According to G0W0 from r2SCAN, lithium ditungstate (space group P-1) has a G0W0-corrected r2SCAN minimum direct band gap of 6.02 eV and a lowest direct bandgap relative to the fundamental bandgap (one-shot GW from r2SCAN) of 0.07 eV. Experiment gives Li2W2O7 (P-1) a band gap of 4.03 eV (powder, UV-Vis diffuse reflectance). At the DFT-r2SCAN level, Ti4GaO3 (space group Cm) shows a cell volume per atom of 11.8 Å3/atom. According to r2SCAN+U, La2TiVO6 (space group P21/c) has a net magnetic moment μ of 0.00 μ_B/atom. At the DFT-r2SCAN level, V2MnTl3KTeO12 (space group P1) shows a formation energy per atom of -1.81 eV/atom. According to DFT-r2SCAN, CsNaSr6Nb16O32 (space group Pm) (remark: with most of the surface rearranged) has an elongation ratio of the Wulff shape of 1.03, an equilibrium morphology flatness of 2.62, a fractional area of the dominant set of symmetry-equivalent faces on the Wulff polyhedron of 58 %, a Wulff-shape surface energy Σγ_hkl A_hkl/ΣA_hkl of 0.91 J/m², a formation energy E_f of 5 nm NPs of -2.674 eV/atom and a sphericity of the equilibrium crystal shape of 0.75. At the DFT-r2SCAN level, Cu4BaNa2O8 (space group Immm) shows a ρ of 4.29 g/cm³, a ΔE vs. competing phases of 27 meV atom⁻¹ and an E_coh per atom of 4.10 eV/atom. At the DFT-r2SCAN level, bismuth antimonate (space group Pnna) shows a formation energy per atom of -1.51 eV/atom. At the DFT-HSE06 level, Na11TlRh6F36 (space group P3) shows a theoretical E_gap of 1.35 eV. According to DFT-HSE06, ZnLuAsO (space group R-3m) has a formation energy per atom of -1.87 eV/atom. At the r2SCAN+U level, TaTi5AlMnO16 (space group Cmm2) shows a shear modulus of 123 GPa and an elastic modulus of 314 GPa. At the r2SCANh level, MoTe15O48 (space group R-3) shows a net magnetic moment μ of 0.00 μ_B/atom. According to r2SCAN+U, Cu16AgLa15O48 (space group Cm) has a net magnetic moment μ of 0.00 μ_B/atom.